DFT results

NbTiMn4 in F-43m, on the lattice of HfTiMn4 by mBEEF (remark: doubtful) → magnetization M 0.89 μB/atom
Er2BiN2 in I4/mmm, on the lattice of Er2BiO2 by HSE06 → magnetization M 1.52 μB/atom
tetragonal MgCo in P4/mmm by SCAN → magnetization M 0.62 μB/atom
tetragonal Pd3FeZn2 in P4/mmm by r2SCAN → magnetization M 0.61 μB/atom
rhombohedral Cu2MoBr6 in R-3, +2.4% biaxial strain in the (0001) plane by r2SCAN → magnetization M 0.22 μB/atom
Rh3Co in Pm-3m by LDA → magnetization M 0.58 μB/atom
orthorhombic Fe2InB2 in Cmmm by r2SCAN+rVV10 (remark: not the ground state) → magnetization M 0.59 μB/atom
orthorhombic TaFe3Ni2 in Fmm2 by PBEsol+SOC → magnetization M 1.24 μB/atom
tetragonal Pt3Ni2Au in P4/mmm, at 2.5 GPa by HISS → magnetization M 0.57 μB/atom
rhombohedral KRhF6 in R-3 by MS0 → magnetization M 0.25 μB/atom
trigonal Ca2CoO3 in P-3m1 by TASK → magnetization M 0.50 μB/atom
cubic Mn3Pt in Pm-3m by r2SCAN+SOC → magnetization M 2.36 μB/atom
tetragonal DyTi2Co2 in I4/mmm, +1.5% uniaxial strain along [100], other dimensions held by PBEsol+U+SOC → magnetization M 1.03 μB/atom
AlB2-type manganese diboride, +1.12% shear strain between [0001] and [11-20] by r2SCAN+rVV10 → magnetization M 0.00 μB/atom; vs measured: unstrained MnB2 (AlB2 type, P6/mmm): saturation moment per atom = 0.0633 μB
tetragonal CaFeRuGe2 in I-4m2 by PBEsol+SOC → magnetization M 0.43 μB/atom
rhombohedral NiCN2 (nickel carbodiimide) in R-3m, -1.5% biaxial strain in the (0001) plane by LDA → magnetization M 0.00 μB/atom
hexagonal FeTe (iron telluride) in P63/mmc, on the lattice of PdTe by PBEsol+SOC → magnetization M 1.24 μB/atom
monoclinic Sr2MnHgO2Se2 in Cm by r2SCAN → magnetization M 0.00 μB/atom
orthorhombic TiAg2 in Cmcm by OFR2 (remark: not the ground state) → magnetization M 0.22 μB/atom
cubic Ti2PdAu in Fm-3m, on the lattice of Sc2PdAu by LDA → magnetization M 0.00 μB/atom
trigonal ReVS3Te in P3m1 by optB88-vdW → magnetization M 0.12 μB/atom
cubic Ba2RuAlO6 in Fm-3m, +3% shear strain between [110] and [001] by LDA (remark: not the ground state) → magnetization M 0.22 μB/atom
awaruite (Ni3Fe) by r2SCAN+rVV10 → magnetization M 1.32 μB/atom; vs measured: saturation moment per atom = 1.2 μB (Cu3Au type, ordered, approximate)
tetragonal MnFeAl2 in P4/mmm, +1% biaxial strain in the (100) plane by PBEsol → magnetization M 0.62 μB/atom; vs measured: unstrained MnFeAl2 (alloy, Pm-3m): saturation moment per atom = 0.44 μB (2 K, SQUID)